## rhombohedral zinc silicon nitride (ZnSiN2) (#166)
DFT-PBEsol results
theoretical density: 5.890 g cm⁻³
average nearest-neighbor distance: 1.988 Å
lattice parameter along the a axis: 2.824 Å
lattice constant c: 14.88 Å
average Si-site bond length (6 nearest neighbors): 1.920 Å

## orthorhombic TiCoSi (titanium cobalt silicide) (#62)
DFT-PBEsol results
theoretical density: 5.883 g cm⁻³
average nearest-neighbor distance: 2.373 Å
lattice parameter along the a axis: 6.059 Å
unit cell dimension b: 3.680 Å
lattice constant c: 6.830 Å
average Ti-site bond length (15 nearest neighbors): 2.820 Å
observed: a = 6.1 Å (powder, Guinier X-ray diffraction, on the paper's own axes)

## tetragonal Bi2PbSnO6 (bismuth lead tin oxide) (#123)
DFT-PBEsol results
theoretical density: 9.486 g cm⁻³
average nearest-neighbor distance: 2.229 Å
lattice parameter along the a axis: 4.181 Å
lattice constant c: 8.409 Å
average Bi-site bond length (12 nearest neighbors): 2.962 Å

## tetragonal SrPd2AsBi (#107)
DFT-r2SCAN results
theoretical density: 8.425 g cm⁻³
average nearest-neighbor distance: 2.745 Å
lattice parameter along the a axis: 4.570 Å
lattice constant c: 11.03 Å
average Bi-site bond length (5 nearest neighbors): 2.791 Å

## trigonal Ti3W3C2N4 (#156)
DFT (LDA) results
theoretical density: 11.11 g cm⁻³
average nearest-neighbor distance: 2.097 Å
lattice parameter along the a axis: 3.003 Å
lattice constant c: 14.83 Å
average W-site bond length (6 nearest neighbors): 2.152 Å

## Bi4P2Te5Se (P3m1)
PBE+D3(BJ) results
theoretical density: 7.676 g cm⁻³
average nearest-neighbor distance: 2.926 Å
lattice parameter along the a axis: 4.185 Å
lattice constant c: 23.03 Å
P-site bond distance averaged over the first neighbor shell: 2.815 Å

## tetragonal Al5N4As (#82)
DFT-PBEsol results
theoretical density: 3.602 g cm⁻³
average nearest-neighbor distance: 1.957 Å
lattice parameter along the a axis: 7.234 Å
lattice constant c: 4.684 Å
average N-site bond length (4 nearest neighbors): 1.932 Å

## trigonal Mn2SSe (#156)
DFT-PBEsol results
remark: not the ground state
theoretical density: 3.991 g cm⁻³
average nearest-neighbor distance: 2.429 Å
lattice parameter along the a axis: 4.028 Å
lattice constant c: 6.543 Å
average Mn-site bond length (4 nearest neighbors): 2.464 Å

## alpha-BeI2 (Ibam)
PBE+D3(BJ) results
theoretical density: 4.383 g cm⁻³
average nearest-neighbor distance: 2.414 Å
lattice parameter along the a axis: 5.933 Å
unit cell dimension b: 11.26 Å
lattice constant c: 5.960 Å
average I-site bond length (2 nearest neighbors): 2.414 Å
observed: density = 4.325 g/cm³ (orthorhombic, 298 K), a = 6.025, b = 11.316, c = 6.035 Å (diffraction, on the paper's own axes)

## tetragonal germanium (Ge) (#96)
DFT-PBE results
theoretical density: 5.578 g cm⁻³
average nearest-neighbor distance: 2.521 Å
lattice parameter along the a axis: 6.017 Å
lattice constant c: 7.165 Å
minimum nearest-neighbour distance for Ge: 2.521 Å
observed: density = 5880 kg/m³, or 5.88 g/cm³ (γ, tP12, metastable, decompressed from high pressure), a = 5.93, c = 6.98 Å (st12)

## Cs2CuYBr6 (Fm-3m)
DFT-PBEsol results
theoretical density: 4.728 g cm⁻³
average nearest-neighbor distance: 2.885 Å
lattice parameter along the a axis: 10.80 Å
average Cu-site bond length (6 nearest neighbors): 2.635 Å

## zinc-blende AlAs (F-43m), +1.5% uniaxial strain along [001]
DFT-PBE results
theoretical density: 3.571 g cm⁻³
average nearest-neighbor distance: 2.488 Å
shortest center-to-vertex distance in the Al coordination polyhedron: 2.488 Å
largest Al–ligand distance in the first coordination shell: 2.488 Å
mean transverse strain ε_trans: -0.468 %
observed: unstrained AlAs (zincblende, F-43m): density = 3.76 g/cm³ (calculated from lattice parameter)

## cubic Cs2MnCl6 (cesium manganese chloride) (#225)
DFT-PBEsol results
theoretical density: 3.428 g cm⁻³
average nearest-neighbor distance: 2.556 Å
lattice parameter along the a axis: 10.11 Å
average Mn-site bond length (6 nearest neighbors): 2.263 Å
observed: a = 10.17 Å (K2PtCl6 type, X-ray powder diffraction)

## cubic zinc indium selenide (ZnIn2Se4) (#227)
DFT-PBEsol results
theoretical density: 5.919 g cm⁻³
average nearest-neighbor distance: 2.556 Å
lattice parameter along the a axis: 11.11 Å
average Se-site bond length (4 nearest neighbors): 2.670 Å
observed: ZnIn2Se4 (defect chalcopyrite, I-4): density = 5.44 g/cm³

## hexagonal molybdenum mononitride (MoN) (#189)
DFT-PBEsol results
theoretical density: 8.610 g cm⁻³
average nearest-neighbor distance: 2.022 Å
lattice parameter along the a axis: 5.101 Å
lattice constant c: 2.823 Å
Mo-site bond distance averaged over the first neighbor shell: 2.091 Å
observed: MoN (hexagonal): density = 9.18 g/cm³ (theoretical density)

## tetragonal GeBiSbSe4 (#119)
DFT-PBEsol results
theoretical density: 6.571 g cm⁻³
average nearest-neighbor distance: 2.807 Å
lattice parameter along the a axis: 5.707 Å
lattice constant c: 11.16 Å
Se-site bond distance averaged over the first neighbor shell: 2.846 Å

## orthorhombic TiNbO4 (titanium niobium oxide) (#65)
DFT-PBEsol results
theoretical density: 5.144 g cm⁻³
average nearest-neighbor distance: 1.982 Å
lattice parameter along the a axis: 6.620 Å
unit cell dimension b: 6.755 Å
lattice constant c: 2.956 Å
average Ti-site bond length (6 nearest neighbors): 1.976 Å

## MgPt (R-3m)
DFT-r2SCAN results
theoretical density: 11.36 g cm⁻³
average nearest-neighbor distance: 2.710 Å
lattice parameter along the a axis: 2.970 Å
lattice constant c: 12.59 Å
minimum nearest-neighbour distance for Pt: 2.710 Å

## SnTi5N8 (R-3m)
DFT-PBE results
theoretical density: 4.858 g cm⁻³
average nearest-neighbor distance: 1.997 Å
lattice parameter along the a axis: 6.082 Å
lattice constant c: 15.05 Å
Ti-site bond distance averaged over the first neighbor shell: 2.048 Å

## ZnGeAs2 (R3m)
DFT-PBE results
theoretical density: 5.044 g cm⁻³
average nearest-neighbor distance: 2.457 Å
lattice parameter along the a axis: 4.075 Å
lattice constant c: 19.77 Å
minimum nearest-neighbour distance for Zn: 2.417 Å
observed: ZnGeAs2 (chalcopyrite, I-42d): density = 5.32 g/cm³

## tetragonal Pb2HfSnO6 (lead hafnium tin oxide) (#123)
DFT-r2SCAN results
theoretical density: 9.729 g cm⁻³
average nearest-neighbor distance: 2.211 Å
lattice parameter along the a axis: 4.110 Å
lattice constant c: 8.159 Å
average Hf-site bond length (6 nearest neighbors): 2.055 Å

## Hf3ZrSe8 (P-42m)
DFT-PBEsol results
theoretical density: 7.579 g cm⁻³
average nearest-neighbor distance: 2.639 Å
lattice parameter along the a axis: 6.468 Å
lattice constant c: 6.591 Å
Se-site bond distance averaged over the first neighbor shell: 3.037 Å

## trigonal Mg6S5Se (#156)
DFT (LDA) results
theoretical density: 2.378 g cm⁻³
average nearest-neighbor distance: 2.430 Å
lattice parameter along the a axis: 3.995 Å
lattice constant c: 19.45 Å
average Mg-site bond length (4 nearest neighbors): 2.442 Å

## K2TaNbO6 (Fm-3m)
DFT-PBEsol results
theoretical density: 5.864 g cm⁻³
average nearest-neighbor distance: 2.158 Å
lattice parameter along the a axis: 7.976 Å
average K-site bond length (3 nearest neighbors): 2.820 Å